According to PBEsol+SOC, NpF3 in P63/mmc has a net spin moment of 0.92 μB/atom.
At the GGA-PBEsol level, rhombohedral FeNbO₃ in R-3 shows a net spin moment of 0.61 μB/atom.
At the WC level, orthorhombic CoPt₂Cu₃ in Pmmm shows a net spin moment of 0.40 μB/atom.
At the r²SCAN level, orthorhombic Mn₂Co₅Si in Pbam (remark: doubtful: the cells may differ in a second way, such as a distortion that only some of them made, so their differences needn't come from the stated change) shows a net spin moment of 1.73 μB/atom.
According to r²SCAN, tetragonal Mn₃Rh in P-4m2 (shear strain of +3.6% between the [001] and [110] directions) has a net spin moment of 0.00 μB/atom.
At the HSE06 level, monoclinic Ba₂Mg₄CoPt in Pm shows a net spin moment of 0.21 μB/atom.
According to HSE06, rhombohedral Ba₆Ni₅O₁₅ in R32 (-1% biaxial strain parallel to (10-10)) has a net spin moment of 0.08 μB/atom.
At the LDA level, orthorhombic FeNi₇B₄ in Cmm2 shows a net spin moment of 0.16 μB/atom.
At the GGA-PBEsol level, tetragonal Co₂PdPt₄ in I4mm shows a net spin moment of 0.74 μB/atom.
At the LDA level, cubic ZrCo₅ in F-43m (uniaxial ε_[111] = -3.6%, ε⊥ = 0) shows a net spin moment of 0.94 μB/atom.
At the HSE06 level, monoclinic Co₃CuNi₄ in Cm (+3% biaxial strain parallel to (001)) (remark: doubtful: the cells may be in different spin or electronic states, so their differences needn't come from the stated change) shows a net spin moment of 1.16 μB/atom.
According to r²SCAN, orthorhombic HfZrMoTiO₈ in P222 (-0.8% [010] uniaxial strain) has a net spin moment of 0.17 μB/atom.
According to r²SCAN, orthorhombic Ba₃RuO₅ in Immm has a net spin moment of 0.22 μB/atom.
According to GGA-PBEsol, orthorhombic Fe₅Co₂Ni in Cmm2 (uniaxial ε_[100] = +2%, ε⊥ = 0) has a net spin moment of 2.03 μB/atom.
At the HSE06 level, monoclinic MnS₆F₂ in C2/m (-2.4% biaxial strain parallel to (010)) shows a net spin moment of 0.56 μB/atom.
At the HSE06 level, MgMnSe2 in P4/mmm (at 2.5 GPa) (remark: not the ground state) shows a net spin moment of 1.25 μB/atom.
At the r²SCAN level, Nb3CrN4 in R-3m (remark: doubtful) shows a net spin moment of 0.32 μB/atom.
At the r²SCAN level, cubic perovskite SrVO₃ (shear strain of +6.75% between the [110] and [001] directions) shows a net spin moment of 0.20 μB/atom.
According to r²SCAN+D3(BJ), Hf2VTe6 in C2/m has a net spin moment of 0.19 μB/atom.
According to HSE06, monoclinic Fe₉Al₂Ga in C2/c (remark: doubtful: the cells may be in different spin or electronic states, so their differences needn't come from the stated change) has a net spin moment of 2.01 μB/atom.
At the r²SCAN level, tetragonal W₂CoPt₂Ni in P4mm (same cell size and shape as Fe₂CoPt₂Ni) shows a net spin moment of 0.38 μB/atom.
At the r²SCAN level, rhombohedral MnAgCu₂ in R-3m (at p = 15 GPa) shows a net spin moment of 0.00 μB/atom.
According to r²SCAN, FeGaO3 in P63/mmc (spins parallel) has a net spin moment of 1.00 μB/atom. In the lab, FeGaO3 (orthorhombic Pc2_1n, Pna21) shows a saturation moment per atom of 0.09 μB (ceramic, 5 K, vibrating sample magnetometry).
At the GGA-PBEsol level, ScNiO3 in Pnma (spins ferromagnetic) shows a net spin moment of 0.18 μB/atom.
At the r²SCAN level, orthorhombic Pt₆Ni₅Si in Cmmm shows a net spin moment of 0.46 μB/atom.
According to HISS, orthorhombic Ni₄AgCu in Amm2 has a net spin moment of 0.63 μB/atom.
According to r²SCAN, rhombohedral ZrW₃CrN₅ in R3m has a net spin moment of 0.29 μB/atom.
According to LDA, cubic Cs₂InCrBr₆ in Fm-3m (remark: not the ground state) has a net spin moment of 0.30 μB/atom.
According to TM, tetragonal WCo₆ in I4/mmm has a net spin moment of 1.37 μB/atom.
According to r²SCAN0, triclinic C₁₆Co₂F₂₄Se₈ in P-1 (same cell size and shape as C₁₆Co₂F₂₄S₈) (remark: doubtful: the run may have ended in a false, metastable or unconverged electronic or spin state) has a net spin moment of 0.00 μB/atom.
At the HSE06 level, monoclinic FeS₂I in C2/m (+1.5% biaxial strain parallel to (001)) shows a net spin moment of 0.00 μB/atom.
According to r²SCAN, Ni9AlSn2 in I4/mmm (I4/mmm order with 67% unlike pairs) has a net spin moment of 0.11 μB/atom.